crystal & space group & system & theory & remark & result & experiment \\
\hline
rhombohedral barium titanate & - & - & HISS & - & computed widest gap near the Fermi level 4.756 eV; computed gap between filled and empty levels 4.756 eV & BaTiO3 (perovskite, P4mm): band gap = 3.3 eV (approximate) \\
monoclinic AlGa₂PAs₂ & Cm & Se-on-As substitution, 1 in 10 & HSE06 hybrid DFT & - & computed widest gap near the Fermi level 2.030 eV; computed gap between filled and empty levels 0.000 eV & - \\
orthorhombic AgLaSrS₂Te & Cmcm & Bi-on-Te substitution, 25% Bi & r2SCAN+rVV10 & doubtful: the k-mesh, or the interpolation on it, may be too coarse & computed widest gap near the Fermi level 0.612 eV & - \\
wolframite-type ScNbO4 & P2/c & Zn substituting for Sc, 1 in 8 & TASK & - & computed widest gap near the Fermi level 4.365 eV; computed gap between filled and empty levels 0.000 eV & undoped ScNbO4 (monoclinic wolframite-type, P2/c): band gap = 4.8 eV (powder, UV-vis diffuse reflectance) \\
monoclinic sodium ferrite & Pc & Sn-on-Fe substitution, 1 in 8 & optB88-vdW & - & computed widest gap near the Fermi level 0.904 eV; computed gap between filled and empty levels 0.401 eV & - \\
orthorhombic Sr₃GeSe₄ & Pmn2₁ & neutral O in an interstitial position, 32-atom cell & HISS & - & computed widest gap near the Fermi level 2.602 eV; computed gap between filled and empty levels 2.602 eV & - \\
tetragonal SnHgCu₂S₄ & I4̄2m & Al-on-Cu substitution, 10% Al & HSE06 hybrid DFT & - & computed widest gap near the Fermi level 0.577 eV; computed gap between filled and empty levels 0.000 eV & undoped SnHgCu2S4 (I-42m): band gap = 0.9 eV (powder, diffuse reflectance) \\
orthorhombic Al₄InPAs₄ & Imm2 & neutral H in an interstitial position, 50-atom cell & DFT (PBEsol) & - & computed widest gap near the Fermi level 1.164 eV; computed gap between filled and empty levels 0.000 eV & - \\
tetragonal CdBeGe₂As₄ & I4̄ & Bi-on-Cd substitution, 1 in 5 & TASK & doubtful & computed widest gap near the Fermi level 0.383 eV & - \\
CaAl2O4 & P21/m & Zr substituting for Al (site 2 of 2), 1 in 8 & DFT (PBEsol) & - & computed widest gap near the Fermi level 4.243 eV; computed gap between filled and empty levels 0.000 eV & - \\
monoclinic HfHg₃S₂Cl₆ & P2₁/c & - & HSE06 hybrid DFT & - & computed widest gap near the Fermi level 4.237 eV; computed gap between filled and empty levels 4.237 eV & - \\
3R-indium monoselenide & - & Al-on-In substitution (site 2 of 2), 7.14% Al & HSE06+D3 & - & computed widest gap near the Fermi level 1.329 eV; computed gap between filled and empty levels 1.329 eV & undoped InSe (R3m): band gap = 1.35 eV (at an unstated temperature, from exciton peaks in transmission) \\
monoclinic SiSSe & C2/m & As-on-S substitution, 6.25% As & r2SCAN+D3(BJ) & doubtful & computed widest gap near the Fermi level 1.243 eV & - \\
monoclinic GaCsSe₂ & C2/c & As-on-Se substitution, 1 in 16 & r2SCAN+rVV10 & - & computed widest gap near the Fermi level 1.741 eV; computed gap between filled and empty levels 1.042 eV & - \\
monoclinic In₃Sc₄YN₈ & Pm & P-on-N substitution (site 5 of 8), 1 in 16 & HSE06 hybrid DFT & - & computed widest gap near the Fermi level 1.818 eV; computed gap between filled and empty levels 1.818 eV & - \\
triclinic Sn₃Cd₂MgO₆ & P1 & Ga-on-Cd substitution (site 1 of 2), 1 in 4 & HSE06+D3(BJ) & - & computed widest gap near the Fermi level 2.256 eV; computed gap between filled and empty levels 0.000 eV & - \\
MgPb4Se5 & C2/m & neutral Se vacancy (site 3 of 3), 30-atom cell & r2SCAN-L & - & computed widest gap near the Fermi level 0.427 eV; computed gap between filled and empty levels 0.343 eV & - \\
trigonal LuY₃La₂O₉ & P3m1 & neutral missing O atom (site 8 of 9), 45-atom cell & HSE06@PBE & - & computed widest gap near the Fermi level 3.266 eV; computed gap between filled and empty levels 1.994 eV & - \\
wurtzite-stannite CdCu₂SiS₄ & - & Rh-on-Cu substitution, 1 in 8 & Hartree-Fock & - & computed widest gap near the Fermi level 9.023 eV; computed gap between filled and empty levels 9.023 eV & undoped CdCu2SiS4 (wurtz-stannite, Pmn21): band gap = 2.45 eV (300 K, indirect) \\
tetragonal barium aluminum niobate & P4/mmm & neutral H in an interstitial position, 30-atom cell & r2SCAN meta-GGA & - & computed widest gap near the Fermi level 1.653 eV; computed gap between filled and empty levels 0.000 eV & - \\
FrMnSb & P4/nmm & P substituting for Sb, 1 in 8 & HSE06 hybrid DFT & - & computed widest gap near the Fermi level 1.248 eV; computed gap between filled and empty levels 1.248 eV; net spin moment of the cell 0.000 μB; largest spin moment on one atom 4.600 μB & - \\
monoclinic CrTl₂AgCl₆ & C2/m & - & HSE06 hybrid DFT & - & computed widest gap near the Fermi level 2.730 eV; computed gap between filled and empty levels 2.730 eV; largest spin moment on one atom 2.894 μB & - \\
ZrMo2O8 & C2/m & Ta substituting for Zr, 1 in 4 & r2SCAN+rVV10 & - & computed widest gap near the Fermi level 3.184 eV; computed gap between filled and empty levels 0.000 eV & - \\
monoclinic Nb₂TiZnO₈ & P2 & neutral antisite Ti on the Nb sublattice (6-fold site), 24-atom cell & r2SCANh & - & computed widest gap near the Fermi level 2.049 eV; computed gap between filled and empty levels 1.727 eV; net spin moment of the cell 1 μB; largest spin moment on one atom 0.470 μB & - \\